Crystal  Symmetry  System  expt.  Method  Computed band-gap energy [eV]
LiCuAl10O16  P2/m  -  -  HSEsol  2.59
(110)-oriented zinc-blende cadmium(II) selenide surface  F-43m  thickness t = 10.8 Å  bulk CdSe (sphalerite, F-43m): band gap 1.7 eV (300 K, direct)  HSE06@PBE  2.01
Y2GeI2  R-3m  -  -  r²SCAN0  1.36
Cd8S4TeSe3  P3m1  -  -  HSE06@PBE  1.24
ScSbSe2S  -  ultrathin sheet  -  HSE06  1.71
(010)-oriented Hf2TiCN2 surface  Imm2  thickness t = 6.8 Å  -  LDA  0.00
Pd3Li  Pm-3m  (111) surface, 9.0 Å film  -  r2SCAN  0.00
PtSn2  -  (111) film, about 11 Å thick  -  PBEsol  0.00
CdPb3O4  P4mm  ultrathin sheet, 2L  -  r²SCAN+D3(BJ)  1.60
RbKAl2F8  Cmmm  -  -  PBEsol  6.99
tungsten sulfide selenide  C2/m  -  WSeS (P3m1): optical gap 1.9 eV (film, 1 layer, 0 K, photoluminescence)  HSE06  1.41
Rb2N2O3Se2S  Pm  -  -  mBJ  1.75